Formula, Symmetry, System, expt., Method, Remark, Result
Cs2PtCl2Br2, Pmm2, -2% biaxial strain in the (001) plane, -, vdW-DF3-opt2, -, calculated bandgap energy 1.64 eV
TaAu, P4/mmm, -, -, rev-vdW-DF2, -, density of states within about 0.4 eV of the Fermi energy 0.750 states/eV per atom
K2AcSbSe4, P2/m, on the lattice of K2AcSbTe4, -, r2SCAN meta-GGA, -, mean nearest-neighbor separation 3.237 angstrom; average distance from the Se site to its 6 nearest neighbors 3.418 angstrom
BaAs₂B₂O₇, "R32, no. 155", fixed BaSb₂B₂O₇ cell, -, r2SCAN meta-GGA, doubtful, calculated bandgap energy 4.59 eV
TaNbCo₆Al₄, "I4/mmm, no. 139", (001)-plane biaxial strain: -2.25%, -, DFT (PBEsol), -, lowest zone-center optical phonon frequency (negative if imaginary) 105.3 cm^-1
CuAuAgIn, "I4̄m2, no. 119", -, -, HISS, -, lowest zone-center optical phonon frequency (negative if imaginary) 93.49 cm^-1
NaGaS₂, "I4/mcm, no. 140", -, -, PET-OMat-S (machine-learned potential), -, arithmetic mean of the Voigt and Reuss shear moduli 12.21 GPa; Young's modulus E in the Hill approximation 32.24 GPa; elastic modulus C11 55.27 GPa; elastic modulus C12 20.50 GPa; elastic modulus C13 5.18 GPa; elastic modulus C33 99.05 GPa
MgNbCo2, P4/mmm, on the lattice of MgNbPt2, -, r2SCAN meta-GGA, -, mean nearest-neighbor separation 2.661 angstrom; average distance from the Co site to its 12 nearest neighbors 2.825 angstrom
β-V₂O₅, "P2₁/m, no. 11", (001)-plane biaxial strain: +2.4%, "unstrained V2O5 (Pmmn): smallest direct gap = 2.3 eV (powder, diffuse reflectance)", SCAN+rVV10, -, calculated Eg^dir 1.989 eV
NaO₂Cl, "C2/c, no. 15", +1% uniaxial strain parallel to [001], -, DFT (PBEsol), -, low-frequency dielectric constant 4.9
BiSb₃Te₆, "Cm, no. 8", -, -, r2SCAN+D3(BJ), -, heat of formation -0.16 eV per atom
ScGa₂Al₂N₅, "R3m, no. 160", "+1% (0001) biaxial strain, out-of-plane dimension fixed", -, HSE06 hybrid DFT, -, lowest zone-center optical phonon frequency (negative if imaginary) 71.42 cm^-1
KMnF₂Cl₂, "P4/mmm, no. 123", -, -, r2SCAN meta-GGA, -, mass density 2.796 g/cc; mean nearest-neighbor separation 2.288 angstrom; cell length a 3.882 angstrom; c-axis length 7.996 angstrom; average distance from the Mn site to its 4 nearest neighbors 1.941 angstrom
ordered YIn₁.₅Al₁.₅, "Pmmm, no. 47", -, -, r2SCAN meta-GGA, -, density of states within about 0.2 eV of the Fermi energy 0.409 states/eV per atom
Mo₂Rh₃Ag₃, "Amm2, no. 38", -, -, r2SCAN meta-GGA, -, ρ(300 K) 80.8 μΩ-cm
CsRb₂Bi, "Fm3̄m, no. 225", -, -, DFT-LDA, doubtful: the gap is so narrow that the bands may be crossed or inverted, calculated bandgap energy 0.08 eV
PbSi₃C₃Sn, "Pm, no. 6", "+2% (001) biaxial strain, out-of-plane dimension fixed", -, HSE06 hybrid DFT, -, density of states within about 0.2 eV of the Fermi energy 0.236 states/eV per atom; E(ε) − E(0) 10.63 meV atom⁻¹; mean in-plane stress σ∥ (positive = tensile) 5.191 GPa
ZnO, P3m1, -, "ZnO (P63mc): highest zone-centre phonon = 552 cm⁻¹ (the silent B1 mode, at 10 K, by inelastic neutron scattering, on a single crystal)", r2SCAN meta-GGA, without LO-TO splitting, maximum zone-center phonon frequency (no LO-TO splitting) 560 cm^-1
TiNb₂Mo₅, "I4/mmm, no. 139", -, -, DFT (PBEsol), -, ρ(300 K) 5.8 μΩ-cm
Ta₂C, "P3̄1m, no. 162", -, "Ta2C (P-3m1): volume = 13.77 Å³/atom (293 K, diffraction)", rVV10, -, cell volume per atom 14.2 Å3/atom
HfTaW₂C₄, "Cmmm, no. 65", -, -, SevenNet-l3i5 (machine-learned potential), -, lowest zone-center optical phonon frequency (negative if imaginary) -83.51 cm^-1
Cd₆ZnS₇, "R3m, no. 160", -, -, DFT (PBEsol), -, lowest zone-center optical phonon frequency (negative if imaginary) 23.23 cm^-1
In₆Te₅S, "Cm, no. 8", -, -, HSE06+D3(BJ), -, orientationally averaged effective hole mass (harmonic average) 0.222 m_0; arithmetic mean of the Voigt and Reuss shear moduli 16.09 GPa; Young's modulus E in the Hill approximation 40.61 GPa; highest Gamma-point phonon wavenumber of the calculated cell 276.4 cm^-1; energy relative to the composition-weighted average of InTe and InS in their R3̄m forms 11.83 meV atom⁻¹; Poisson's ratio (Hill) 0.262
HfV₅W₂, "I4/mmm, no. 139", -, -, DFT (PBEsol), -, cell volume per atom 14.5 Å3/atom